Task: estimate the DFT (r2SCAN) result for Cd2 Mg1 O6 Zn3 in P31m, trigonal.
Answer: atomic volume 13.2 Å^3/atom

Q: What does DFT (PBE) give for C1 In2 N1(11-20) surface in R-3m, rhombohedral (6.7-Å-thick slab)?
A: The E_vac − EF is 4.71 eV.

Task: estimate the DFT (r2SCAN) result for AlB2-type ZrB₂(11-20) surface in P6/mmm, hexagonal (6.3-Å-thick slab).
Answer: surface energy per unit area 3.50 J m-2

Task: estimate the MACE-MPA-0 (machine-learned potential) result for BaSrHf2O6 in Fm-3m.
Answer: Hill shear modulus 98.65 GPa, Young's modulus (Voigt–Reuss–Hill average) 246.1 GPa, elastic stiffness coefficient c11 316.9 GPa, elastic stiffness coefficient c12 84.75 GPa, elastic stiffness coefficient c44 88.49 GPa and highest Γ-point phonon frequency of the simulation cell 794.1 cm⁻¹

Q: What does DFT (PBEsol) give for Ba1 Cl1 H1(100) surface in P4/nmm, tetragonal (6.5-Å-thick slab)?
A: The computed min. direct gap is 3.474 eV.

Q: What does HSE06@PBE give for a 2D sheet of ordered InSe₀.₅S₀.₅ in R3m, rhombohedral (thickness of 2 layers)?
A: The computed band-gap energy is 1.79 eV.

Q: What does DFT (r2SCAN) give for the P_S defect (next to 2 Cd and 2 Zn) in Cd2 S3 Zn1 in Imm2, orthorhombic (on 1 of 15 sublattice sites)?
A: The total magnetization of the cell is 1 Bohr magnetons and the largest single-site spin moment (m_max) is 0.275 Bohr magnetons.

Task: estimate the DFT (PBEsol) result for Ag1 F4 H2 Na1(010) surface in C2/m, monoclinic (7.0-Å-thick slab).
Answer: conduction band minimum below the vacuum level 3.13 eV

Task: estimate the TPSS result for Fe1 O6 Pb2 Ta1 in Fm-3m, cubic (remark: not the ground state).
Answer: largest single-site spin moment (m_max) 4.045 Bohr magnetons
Experimentally, Fe1 O6 Pb2 Ta1 (alloy, R3m) has an ordered moment of 3.08 μB (for Fe, 10 K, neutron powder diffraction).

Q: What does HSE06@PBE give for ordered In₀.₂₅Ga₀.₂₅Al₀.₅P(010) surface in Cm, monoclinic (3.9-Å-thick slab)?
A: The conduction band minimum below the vacuum level is 3.48 eV.

Q: What does DFT (PBEsol) give for Fe2 Ge1 S2 Se1 in Pc, monoclinic (remark: doubtful)?
A: The directionally averaged hole effective mass (harmonic mean) is 2.017 m₀.

Q: What does r2SCAN+SOC give for the N_S defect in zinc-blende ZnS (on 1 of 16 sublattice sites) (remark: doubtful)?
A: The substitutional energy is 3.42 eV.

Q: What does DFT (PBEsol) give for a (001) film of Ba2CuO3 (about 13 Å thick (on the ordered crystal's own axes), with Ca for the outermost Ba)?
A: The E_vac − EF is 2.99 eV.

Task: estimate the DFT (LDA) result for Fe5 Ni4 Pt3 in Pm, monoclinic.
Answer: magnetic moment per atom 1.34 Bohr magnetons per atom

Task: estimate the hybrid DFT (HSE06) result for a neutral Al vacancy in GaAlO3 in R32 (40-atom cell).
Answer: computed widest band gap in the vicinity of the Fermi level 4.413 eV, computed occupied-unoccupied gap 0.467 eV, total magnetization of the cell 3 Bohr magnetons and largest single-site spin moment (m_max) 0.549 Bohr magnetons
Experimentally, GaAlO3 (alloy, R-3c) has a band gap of 6.45 eV (film, XPS energy-loss onset).

Task: estimate the SCAN result for H2 La1 O4 Y1 in Pm, monoclinic.
Answer: computed widest band gap in the vicinity of the Fermi level 4.405 eV and computed occupied-unoccupied gap 4.405 eV